Q: What does r²SCAN+SOC give for ordered Sr₂.₅Ca₀.₅Ag₂Hg [C2/m] (remark: doubtful: it includes the strain energy of another functional's geometry)?
A: The E_form is -0.37 eV per atom.

Task: estimate the r²SCAN+SOC result for Mg₃Hf₂TiZr₃Pd₃ [Cmm2].
Answer: E_form -0.39 eV per atom

Q: What does PBEsol+D3(BJ) give for SrS₃ [Aea2]?
A: The E_form is -1.38 eV per atom.

Q: What does DFT-r2SCAN give for ordered In₀.₂₅Al₀.₇₅P₀.₅Sb₀.₅ [P3m1]?
A: The E_form is -0.35 eV per atom.

Q: What does DFT-HSE06 give for Zn3N2 [C2/m]?
A: The E_form is 0.18 eV per atom.
In the lab, Zn3N2 (Ia-3) shows a formation enthalpy of -23 kJ/mol (298 K, Kubaschewski thermochemical tables).

Q: What does DFT-PBEsol give for PdZn3N [Pm-3m]?
A: The E_form is 0.14 eV per atom.

Q: What does optB88-vdW give for Ga₂Al₅As₅Bi₂ [R3m] (remark: doubtful: it includes the strain energy of another functional's geometry)?
A: The E_form is -0.33 eV per atom.

Task: estimate the PBEsol+SOC result for LaYAuZn [F4̄3m].
Answer: E_form -0.53 eV per atom

Task: estimate the DFT-r2SCAN result for Rh₂Al₂Sn [P3̄m1].
Answer: E_form -0.69 eV per atom

Q: What does r²SCAN+D3(BJ) give for NbReS3Se [P3m1]?
A: The E_form is -0.82 eV per atom.

Q: What does vdW-DF-cx give for HfZrTiS6 [P3m1] (remark: doubtful: it includes the strain energy of another functional's geometry)?
A: The E_form is -1.59 eV per atom.

Q: What does DFT-r2SCAN give for Zn₂InPN₄ [Pmn2₁]?
A: The E_form is -0.46 eV per atom.